{"formula": "orthorhombic GaCdAsS", "sg": "Pmn21, orthorhombic", "xc": "HSE06", "calculated bandgap [eV]": 1.56}
{"formula": "hexagonal Mo2NbAgTe6", "sg": "P63/mcm, hexagonal", "xc": "r²SCAN+rVV10", "theoretical density [g/cc]": 7.47, "energy relative to the most stable decomposition products [meV/atom]": 66, "E_coh per atom [eV per atom]": 3.98}
{"formula": "alpha-V2C", "xc": "r2SCAN", "volume per atom [Å³/atom]": 10.8, "observed": "volume = 10.99 Å³/atom (diffraction)"}
{"formula": "monoclinic V2Li7O6F3", "sg": "C2/m, monoclinic", "xc": "r²SCAN+U, at 300 K with vibrations", "V(300 K) from r2SCAN+U including phonons [Å³/atom]": 8.63}
{"formula": "monoclinic Be3HgTe4", "sg": "C2, monoclinic", "case": "start: r²SCAN", "xc": "G₀W₀@r²SCAN", "lowest direct QP gap from one-shot GW starting from r2SCAN [eV]": 2.89, "E_g,dir − E_g (G0W0 on r2SCAN) [eV]": 0.06}
{"formula": "rhombohedral Si3BC3P", "sg": "R3m, rhombohedral", "xc": "r²SCAN+rVV10", "formation energy from the elements [eV per atom]": -0.29}
{"formula": "cubic Cu3YO3", "sg": "Im-3, cubic", "xc": "r²SCAN+U", "bulk modulus [GPa]": 106}
{"formula": "Cs2Au5In8", "sg": "R-3m", "xc": "r2SCAN", "volume per atom [Å³/atom]": 29.3}
{"formula": "V2Se", "sg": "P4/nmm", "xc": "r²SCAN+rVV10", "formation energy from the elements [eV per atom]": -0.54}
{"formula": "tetragonal PdK2", "sg": "I4/mmm, tetragonal", "xc": "Boltzmann transport at a constant relaxation time (r²SCAN's bands fitted to HSE06's, with spin-orbit coupling)", "Fermi surface complexity factor at 600 K for a hole concentration of 10²⁰ cm⁻³": 1.6}
{"formula": "monoclinic Bi5K11O12", "sg": "Cm, monoclinic", "xc": "r²SCAN+rVV10", "formation energy from the elements [eV per atom]": -1.47}
{"formula": "V3Be7Si2", "sg": "R3m", "xc": "r2SCAN", "electron-phonon resistivity at 300 K [uOhm cm]": 33.5}